Calculated properties

Formula	Symmetry	System	Functional	Remark	Result	observed
Zn₇CdO₈	P3m1	neutral missing Zn atom (VZn) (site 6 of 7), 64-atom cell	DFT-LDA	doubtful: the moment doesn't fit the electron count, so bands are partly filled on this k-mesh	total spin magnetic moment of the cell 1.465 Bohr magnetons; highest spin magnetic moment among all atomic sites 0.269 Bohr magnetons	-
Be₃N₂	P6₃/mmc	(101̄0) face, 4.9 Å film	SCAN+rVV10	-	conduction band minimum below the vacuum level 2.05 eV	-
Pt₅Se₇STe₂	P1	middle pair	PET-MAD-S 1.6 (machine-learned potential)	doubtful: it includes the strain energy of another functional's geometry	E(pair) − E(isolated defects) 0.043 eV	-
Ge₄Si₃	Cm	Ge-site C (CGe) (site 6 of 8), 1 in 24	r²SCAN	-	substitution energy E_sub 1.81 eV	-
Al₂Ni₂CoTi	Cmmm	-	PET-OMat-S (machine-learned potential)	-	mean atomic volume 12.5 Å3/atom	-
Ta₄Hf₃C₇	C2/m	neutral missing Ta atom (VTa) (site 2 of 2), 42-atom cell, from the pure elements	PET-OMat-S (machine-learned potential)	-	formation energy 4.03 eV	-
Ru4RhAl5	P4/m	(110) surface, 9.4 Å film	r2SCAN+SOC	-	mean density of states in a window of roughly ±0.2 eV centred on EF 0.770 states/eV per atom	-
Au₂Nb₃	I4/mmm	-	SG4	-	mean density of states in a window of roughly ±0.4 eV centred on EF 0.650 states/eV per atom	-
Mo₂W₃TaN₆	Cm	-	r²SCAN	-	lattice parameter a 12.53 Å; cell parameter along the b axis 2.874 Å; length of lattice vector c 7.578 Å	-
Mo₂Ba₄S₅O₃	C2/m	-	GGA-PBEsol	-	mean density of states in a window of roughly ±0.4 eV centred on EF 0.438 states/eV per atom; modulus of rigidity (Hill average) 41.93 GPa; modulus of elasticity (Hill average) 107.7 GPa; Γ-point frequency of the computational cell's topmost phonon branch 483.6 cm⁻¹; polycrystalline Poisson's ratio ν (Hill average) 0.284; longitudinal sound velocity vl (polycrystalline) 5.005 km/s	-
BaSb₂B₂O₇	R32	B-site Al (AlB), 1 in 6	r2SCAN+D3(BJ)-ATM	doubtful: the cell isn't fully relaxed	substitution energy E_sub -1.59 eV	-
NiTi₂ZrSi₄	Pm	-	r²SCAN	-	lattice parameter a 5.103 Å; cell parameter along the b axis 3.689 Å; length of lattice vector c 6.313 Å	-
SnGe	P6₃/mmc	(0001) face, 14.1 Å film, hydrogen-capped	r2SCAN+SOC	-	mean density of states in a window of roughly ±0.2 eV centred on EF 0.014 states/eV per atom	-
Ba4GeTeI2	P2/m	-	r²SCAN	-	lattice parameter a 8.686 Å; cell parameter along the b axis 4.979 Å; length of lattice vector c 8.784 Å; calculated density 4.641 g/cm^3; average distance from each atom to its closest neighbor 3.404 Å; lattice angle β of the conventional cell 109.1 degrees	-
Au₈Co	I4/mmm	-	PET-OMat-S (machine-learned potential)	not the ground state; without LO-TO splitting	highest phonon wavenumber at q = 0 (without LO–TO splitting) 137 cm⁻¹	-
Heusler Co₂MnSi	-	Co-site Hf (HfCo), 1 in 16	r²SCAN	-	lattice parameter a 5.662 Å; mean dopant–neighbour distance over the 8 closest atoms 2.596 Å; relative change in volume per atom 4.244 %	-
H₂HgNBr	Pmma	-	HSE06+BSE	-	binding energy of the lowest Q = 0 exciton 0.462 eV; real part of the complex refractive index at 589 nm with excitonic effects 2.167	-
Rh₅ZrSc₄	P4/mmm	(101) face, 12.4 Å film	GGA-PBEsol	-	WF 3.59 eV	-
CoZr₃Hf₃Sb₂	P6̄2m	-	r²SCAN	-	lattice parameter a 7.748 Å; length of lattice vector c 3.609 Å	-
ScHfZrZn3	I4/mmm	-	r2SCAN+SOC	doubtful: it includes the strain energy of another functional's geometry	alloy formation enthalpy from the P4/mmm parent compounds ScZr₂Zn₃ and ScHf₂Zn₃ 0.924 meV per atom	-
MnKF₄	P2₁/c	-	HSE	-	mean atomic volume 14.7 Å3/atom	volume 14.23 Å³/atom (diffraction)
Al₃Ga₂In₂N₇	R3m	Ga-site Ge (GeGa) (site 1 of 2), 1 in 6	PBEsol+D3(BJ)	-	calculated HOMO-LUMO energy gap ΔEHL 0.000 eV	-
Na₂K	P6₃/mmc	(101̄0) face, 6.3 Å film	PET-OMAD-S (machine-learned potential)	-	γ_surf 0.14 J m-2	-
Cd₄I₅Br₃	Pm	-	r2SCAN+D3(BJ)	-	calculated energy band gap 2.75 eV	-
Al₃CuPd₄	P4/mmm	(110) face, 8.6 Å film	HSE	doubtful	mean density of states in a window of roughly ±0.2 eV centred on EF 0.261 states/eV per atom	-
CdCu₂SiS₄	Pmn2₁	-	GGA-PBEsol	-	lattice parameter a 7.542 Å; cell parameter along the b axis 6.390 Å; length of lattice vector c 6.192 Å	a = 7.6, b = 6.48, c = 6.25 Å (diffraction, on the paper's own axes)
Zr2CoNiSb2	I-42d	(110) surface, 6.4 Å film	r²SCAN	-	γ_surf 1.45 J m-2	-
GeBiSbTe₄	Cm	-	LC-ωPBE	doubtful: it includes the strain energy of another functional's geometry	alloy formation enthalpy from the R3m parent compounds GeSb₂Te₄ and GeBi₂Te₄ -7.747 meV per atom	-
C40 TaSi2	P6422	La substituting for Ta, 1 in 18	PET-OMat-S (machine-learned potential)	-	substitution energy E_sub 3.51 eV	-
SnInNi₆	P6̄m2	Ni-site Pd (PdNi) (site 2 of 2), 1 in 18	r²SCAN	-	mean density of states in a window of roughly ±0.4 eV centred on EF 1.036 states/eV per atom	-
PtV2S6	-	sheet	r²SCAN	-	WF 5.66 eV	-
FePt2	P63/mmc	(10-10) surface, 14.9 Å film	GGA-PBEsol	-	γ_surf 2.03 J m-2	-